We ran RPBE on Sc3InO6 (scandium indium oxide) [R3] and found that its mean atomic volume is 12.6 Å3/atom.
We ran DFT (PBE) on KLaZr2O6 (potassium lanthanum zirconium oxide) [Pmm2] and found that its formation energy is -3.37 eV per atom.
When ordered Ta0.5Nb0.5C [R-3m] (-1.5% biaxial strain in the (0001) plane, other dimensions held) is calculated with MS2, the N(E) within ~0.2 eV of E_F is 0.308 states/eV per atom and the average v_F is 8.081 10⁵ m/s.
When NbW2MoSe8 (niobium tungsten molybdenum selenide) [Pmm2] (-2.4% uniaxial strain along [001]) is calculated with MS2, the calculated E_gap is 0.00 eV.
We ran DFT (PBEsol) on 4H-BaRuO3 and found that its mean atomic volume is 13.3 Å3/atom. In experiments on BaRuO3 (R-3m), the volume is 13.78 Å³/atom (diffraction).
We ran DFT (PBEsol) on PdPt3Si4 (palladium platinum silicide) [Amm2] and found that its lattice parameter a is 3.407 Å, its unit-cell parameter b is 6.759 Å, its unit-cell edge length c is 9.902 Å, its ρ is 11.71 g/cm3, its average nearest-neighbor distance is 2.432 Å and its min. Pd–1NN distance is 2.439 Å.
When RuCoNiSi6 (ruthenium cobalt nickel silicide) [I4mm] is calculated with rVV10 (remark: doubtful: it includes the strain energy of another functional's geometry), the formation energy is -0.24 eV per atom.
When SnPtS4 (tin platinum sulfide) [P-3m1] is calculated with rVV10, the ρ is 5.736 g/cm3, the average nearest-neighbor distance is 2.526 Å, the lattice parameter a is 3.678 Å, the unit-cell edge length c is 10.93 Å and the average distance from the S site to its 3 nearest neighbors is 2.526 Å.
We ran DFT (PBEsol) on hcp Ru [P63/mmc] (-0.75% biaxial strain in the (10-10) plane) (remark: without LO-TO splitting) and found that its highest Γ-point phonon frequency is 283 cm⁻¹.
We ran Stillinger-Weber (force field) on ordered HgS0.25Se0.75 [P3m1] (+2.4% biaxial strain in the (0001) plane) and found that its mean atomic volume is 28.1 Å3/atom.
We ran rSCAN on WMoN2 [P-3m1] (+0.5% biaxial strain in the (0001) plane) and found that its N(E) within ~0.2 eV of E_F is 0.423 states/eV per atom and its average v_F is 7.574 10⁵ m/s.
We ran DFT (PBEsol) on Ba2SrTi3O9 (barium strontium titanium oxide) [P4mm] and found that its calculated E_gap is 1.86 eV.
When anti-CdCl2-type Cs2O [R-3m] (-2.4% biaxial strain in the (0001) plane) is calculated with DFT (PBE), the mean atomic volume is 36.7 Å3/atom. Experiment gives unstrained Cs2O (R-3m) a volume of 33.10 Å³/atom (diffraction).
When layered LiTiO2 [R-3m] (+1.6% uniaxial strain along [1-100]) is calculated with WC, the DOS(E_F) is 0.397 states/eV per atom and the average v_F is 4.304 10⁵ m/s.
We ran PBE0 on tetragonal perovskite PbTiO3 (at 2.5 GPa) and found that its calculated lowest direct band-gap energy E_dir is 3.861 eV.
When sylvanite (AuAgTe4) is calculated with PBE+rVV10L, the calculated E_gap is 0.00 eV. Measurements on AuAgTe4 (P2/c) find a band gap of 0 eV (metallic, no gap).